Simulation summary

Crystal, Space group, System, Theory, Remark, Net moment [μB/atom], experiment
chromium hafnium fluoride CrHfF6, I4/mmm, magnetic moments reversed on every other (101) plane, HSE06, -, 0.0, -
LaCrCl2F4, I4/mmm, magnetic moments reversed on every other (110) plane, PBEsol, -, 0.0, -
manganese germanide Mn12Ge5, R32, -, r2SCAN, -, 1.7, -
Co2Pt2NiAl5, Amm2, -1.2% uniaxial strain along [010], PBEsol, -, 0.1, -
FePt4Ni2Pd intermetallic, Pm, -, LDA, -, 0.7, -
C10H24Cu2N4O8, P-1, under 8 GPa pressure, LDA+U, not the ground state, 0.0, -
vanadium selenide VSe, P63/mmc, +2% (0001) biaxial strain, LDA, not the ground state, 1.2, -
HfFeNi6 intermetallic, P4/mmm, +2% axial strain along [001] at fixed cross-section, OFR2, -, 0.6, -
NdAgSeTe, R-3m, -, GAM, -, 0.8, -
NiNbGe2, P4/nmm, spins ferromagnetic, LDA, -, 0.0, -
Mn6RuPd, Pm-3, -, r2SCAN, not the ground state; doubtful, 2.8, -
MgCoIrSn intermetallic, F-43m, "(110)-plane biaxial strain: +3%, cell clamped out of plane", revTPSS, -, 0.2, -
VPt3Se6Te2, P3m1, "+2% uniaxial strain along [11-20], other dimensions held", rev-vdW-DF2, -, 0.1, -
rubidium osmium bromide RbOsBr6, R-3m, under 1 GPa pressure, LDA, -, 0.3, -
Co7Pt, Fmm2, on the lattice of Ru7Pt, LDA, -, 1.6, -
barium iron tantalum oxide Ba2FeTaO6, P4/mmm, +0.8% (001) biaxial strain, HSE06, not the ground state, 0.5, -
Mn2V2Cr3Ru intermetallic, Pmmm, -, PBEsol, doubtful, 0.2, -
NpOs2Si2, I4/mmm, -, PBEsol, -, 0.6, -
manganese germanide Mn3Ge, I4/mmm, -, HSE06, -, 0.3, "saturation moment per atom = 0.23 μB (D0_22, 298 K, composition Mn3.4Ge)"
PbCa2CuSi2O8, P-3m1, on the lattice of BaCa2CuSi2O8, HSE06, -, 0.1, -
W2VO6, P42/mnm, -, LDA, -, 0.2, -
FeCo2Ga intermetallic, Fm-3m, under 4.5 GPa pressure, LDA, -, 1.2, "FeCo2Ga (Fm-3m) at ambient pressure: saturation moment per atom = 1.3 μB (low temperature compared to Tc, SQUID magnetometry)"
rubidium erbium sulfide RbErS2, R-3m, under uniaxial strain of +1% in the [1-100] direction, HSE06, -, 0.8, -
Ni5Cu intermetallic, P-6m2, +1.5% (0001) biaxial strain, r2SCAN, -, 0.6, -
lanthanum manganese oxide La2MnO4, I4/mmm, -, r²SCAN-L, -, 0.5, -
CoCuO4, I41md, at 12 GPa, HSE03, -, 0.3, -
MnCu4Hg5 intermetallic, P4/mmm, +2.4% (001) biaxial strain, OFR2, -, 0.4, -
PuZn2 intermetallic, Fd-3m, -, mBEEF, -, 2.0, -
samarium manganese germanide SmMn2Ge2, I4/mmm, -, PBEsol, -, 1.9, "net moment = 0.74 μB/atom (roughly, at 2 K, by vibrating-sample magnetometry, on a single crystal)"
MnCo5Ga2 intermetallic, I4/mmm, "(110)-plane biaxial strain: +2%, cell clamped out of plane", PBEsol, -, 1.1, -
hafnium vanadium sulfide Hf2VS6, R-3, +3% (0001) biaxial strain, r²SCAN+D3(BJ), -, 0.1, -
FeNi9Zn2, P4/mmm, -, r2SCAN, -, 0.6, -